| Crystal | Space group | Case | Theory | Result | measured |
|---|---|---|---|---|---|
| orthorhombic NiRu2Al3 | Cmmm | - | DFT-r2SCAN | net magnetic moment μ 0.00 Bohr magnetons per atom | - |
| tetragonal La3Cu4As4O2 | I4/mmm | - | DFT-r2SCAN | heat of formation -1.51 eV per atom | - |
| In2BiAs | I-42d | temperature: 300 | DFT-PBEsol | proportion of heat-carrying phonon scattering caused by 4-phonon interactions at room temperature (Peierls-Boltzmann equation, DFT-PBEsol) 25.6 %; PBEsol BTE phonon MFP at 50% thermal conductivity accumulation at room temperature 157.9 nm | - |
| orthorhombic MgCd2Se3 | Cmc21 | temperature: 600, bands: hse06, carriers: electrons, doping: 19 | r2SCAN's bands fitted to HSE06's (with spin-orbit coupling) | input bandgap (HSE06+SOC) 2.15 eV | - |
| tetragonal Cd3BeS4 | I-42m | - | DFT-r2SCAN | κ_L along a at room temperature (BTE, r2SCAN) 6.66 W/m-K; phonon thermal conductivity along b at room temperature from r²SCAN Boltzmann transport calculations 6.66 W/m-K; κ_L along c at room temperature (r2SCAN-BTE) 5.92 W/m-K; thermal-conductivity-weighted median phonon mean free path at room temperature from r2SCAN BTE calculations 147.5 nm; isotopically pure average lattice thermal conductivity at room temperature (r2SCAN, BTE) 6.62 W/m-K; proportion of heat-carrying phonon scattering due to four-phonon interactions in an r2SCAN BTE calculation at room temperature 15.0 % | - |
| Sr3WN3 | P63/m | - | DFT-r2SCAN | V/N 20.8 A^3/atom | - |
| tetragonal Hf2Pd | I4/mcm | - | DFT-r2SCAN | calculated E_gap 0.00 eV | - |
| MgZrBi | P4/nmm | - | r2SCAN+rVV10 | mass density 7.59 g/cm^3; formation energy ΔE_cp relative to the most competing phases 222 meV atom⁻¹; E_coh 3.67 eV per atom; DOS at the Fermi level 0.55 per eV per atom | - |
| monoclinic BaBi2O4 | C2/m | - | perturbation theory (r2SCAN) | electronic contribution to the dielectric constant as entered in AMSET 4.0 | - |
| RaB6 | Pm-3m | - | DFT-r2SCAN | mass density 5.99 g/cm^3; formation energy ΔE_cp relative to the most competing phases -407 meV atom⁻¹; E_coh 5.92 eV per atom | - |
| monoclinic Fe6BP | P21/m | - | DFT-r2SCAN | K_0 177 GPa | - |
| tetragonal Zr3Te | I-4 | - | DFT-r2SCAN | smallest principal plasma frequency 1.20 eV; maximum plasma frequency over all directions 1.43 eV; a-axis plasma frequency 1.43 eV; b-axis plasma energy ħω_p 1.43 eV; unscreened plasma frequency along c 1.20 eV; rms Fermi velocity 1.54 10⁵ m/s | - |
| Nb2Co | I4/mcm | (110) surface, no spin | DFT-r2SCAN | surface energy per unit area 2.69 J/m2 | - |
| AlSe | R3m | - | r2SCAN+D4 | heat of formation -0.82 eV per atom | - |
| tetragonal Zn5Se4S | I-4 | temperature: 900, carriers: holes, doping: 19 | r2SCAN's bands with HSE06's correction to the gap (with spin-orbit coupling) | calculated E_g^SOC 2.40 eV | ZnS0.2Se0.8 (P63mc): band gap 2.84 eV (nanostructure, UV-vis absorption edge) |
| ScV2Al4 | I4/mmm | wavelength: 633, thickness: 10 | DFT-PBEsol | red-green coordinate a* minus yellow-blue coordinate b* -16.1 | - |